Simulation summary

crystal & space group & case & method & remark & result & measured \\
\hline
In4AlAs2P3 & Imm2 & - & PET-OMAD-S (machine-learned potential) & - & V/N 25 Å^3/atom & - \\
Cu3AgSi2Se6 & P1, #1 & - & GGA-PBEsol & - & conduction-band effective mass 0.08 mₑ & - \\
Sb4Se3 & R-3m, #166 & -1% uniaxial strain along [1-100] & HSE06+D3(BJ) & - & E(ε) − E(0) 0.558 meV/atom; longitudinal stress in uniaxial tension (+) or compression (−) -0.620 GPa & - \\
SrZn2Cl4F2 & C2/m, #12 & - & GGA-PBEsol & - & arithmetic mean of the Voigt and Reuss shear moduli 12.15 GPa; Young's modulus E in the Hill approximation 33.01 GPa; largest normal-mode wavenumber at the simulation cell's Brillouin-zone center 378.4 cm⁻¹; Hill-averaged Poisson ratio 0.358; longitudinal wave speed c_L in a polycrystal 3.983 km s⁻¹; transverse wave speed c_T in a polycrystalline solid 1.873 km s⁻¹ & - \\
CdHfN2 & R-3m, #166 & - & MACE-MPA-0 (machine-learned potential) & - & formation energy from the elements -0.8 eV/atom & - \\
Ti4HfRu & P4/mmm & - & HSE & - & computed electronic band gap 0.0 eV & - \\
hexagonal chromium disilicide & - & +4.5% uniaxial strain along [11-20] & GGA-PBEsol & without LO-TO splitting & ω_max(Γ) 482 cm⁻¹ & unstrained CrSi2 (P6422): highest zone-centre phonon 456 cm⁻¹ (single crystal, 295 K, circularly polarised Raman) \\
CdZn2SeTe2 & P2, #3 & -1.2% uniaxial strain along [010] & HSE & - & computed smallest direct gap 1.083 eV; E(ε) − E(0) 0.760 meV/atom; longitudinal stress in uniaxial tension (+) or compression (−) -0.775 GPa & - \\
PbSnSSe & R3m, #160 & +1.6% uniaxial strain along [1-100] & r²SCAN+rVV10 & - & computed smallest direct gap 0.161 eV & - \\
Pb2LaNbO6 & I4/m, #87 & - & MN12-SX & - & computed electronic band gap 2.7 eV & - \\
NiPtAu8 & P4/m, #83 & - & MS-B86bl & - & computed electronic band gap 0.0 eV & - \\
Mn4Zn3GaGe4 & Amm2, #38 & - & GGA-PBEsol & - & V/N 14 Å^3/atom & - \\
NaBGeO4 & I-4, #82 & - & HLE17 & - & conduction-band effective mass 0.66 mₑ & - \\
Sr2TlInBrCl5 & P1 & - & vdW-DF-cx & - & V/N 34 Å^3/atom & - \\
cubic perovskite rubidium zinc fluoride & Pm-3m, #221 & - & GGA-PBEsol & - & formation energy from the elements -2.5 eV/atom & - \\
diphosphorus triselenide (P2Se3) & P-3m1, #164 & - & MACE-MPA-0+D3(BJ) (machine-learned potential) & - & arithmetic mean of the Voigt and Reuss shear moduli 19.17 GPa; Young's modulus E in the Hill approximation 50.46 GPa; second-order elastic constant C11 77.17 GPa; second-order elastic constant C12 33.99 GPa; second-order elastic constant C13 30.51 GPa; second-order elastic constant C33 68.68 GPa & - \\
Hg3S2Se & Cmc21, #36 & - & HSE & - & formation energy from the elements -0.3 eV/atom & - \\
Sn3S2Se4 & Cm & - & TASK & doubtful & conduction-band effective mass 0.40 mₑ & - \\
CuAg2Al3O6 & C2/m, #12 & - & HSE06+BSE & - & refractive index at 589 nm including excitonic effects 2.458 & - \\
Ca4La4IrRu & I4/mmm & - & GGA-PBEsol & without LO-TO splitting & ω_max(Γ) 217 cm⁻¹ & - \\
HfNbNiSi3 & Amm2, #38 & - & PBEsol+DMFT & - & largest long-lived d-shell local moment in the paramagnetic state 0.080 μ_B; largest instantaneous d-shell moment m_inst 1.728 μ_B; ratio of the quasiparticle effective mass to the band mass 1.139 & - \\
NbIrCo2 & P4/mmm, #123 & +0.8% biaxial strain in the (110) plane & PET-OMat-S (machine-learned potential) & - & E(ε) − E(0) 2.582 meV/atom; direction-averaged in-plane stress σ_ip (positive for tension) 3.890 GPa & - \\
Pd8Te & I4/mmm & +2% uniaxial strain along [001] & PET-OMat-S (machine-learned potential) & - & V/N 16 Å^3/atom & - \\
yttrium orthovanadate (YVO4) & I41/amd, #141 & at 6 GPa & GGA-PBEsol & without LO-TO splitting & ω_max(Γ) 933 cm⁻¹ & YVO4 (I41/amd) at ambient pressure: highest zone-centre phonon 891 cm⁻¹ (powder, FT-Raman) \\